Computed values

Task: estimate the DFT (r2SCAN) result for rhombohedral GdNi3Al9 in R32.
Answer: Gd-5d N(EF) per eV per Gd atom 0.43, Gd-4f N(EF) per eV per Gd atom 0.017, Ni-3d N(EF) per eV per Ni atom 0.16 and Al-3p N(EF) per eV per Al atom 0.13

Q: What does DFT (r2SCAN) give for cubic Rh3S4 in Fd-3m?
A: The free-carrier plasma energy without interband screening is 1.33 eV, the lowest bulk plasmon energy is 5.75 eV, the solar absorptance of an opaque sample is 49 %, the daylight transmission at 10 nm thickness is 26 % and the average interband contribution to Im(ε) in the 800–2500 nm range is 16.

Task: estimate the DFT (r2SCAN) result for tetragonal SrMn2P2 in I4/mmm.
Answer: bulk-to-shear modulus ratio 1.91, longitudinal speed of sound 4.65 km s⁻¹, shear wave velocity 2.59 km s⁻¹, average elastic wave velocity vm 2.88 km s⁻¹, Debye temp. 317 K and theoretical minimum κL 0.75 W m-1 K-1
Experiment gives SrMn2P2 (trigonal CaAl2Si2-type, P-3m1) a Debye temperature of 329 K (single crystal, calorimetric, heat capacity).

Task: estimate the DFT (r2SCAN) result for monoclinic TaVSb4 in Cm.
Answer: ⟨V_Bader⟩(Ta) 16.3 Å3, ⟨V_Bader⟩(V) 11.9 Å3 and ⟨V_Bader⟩(Sb) 25.7 Å3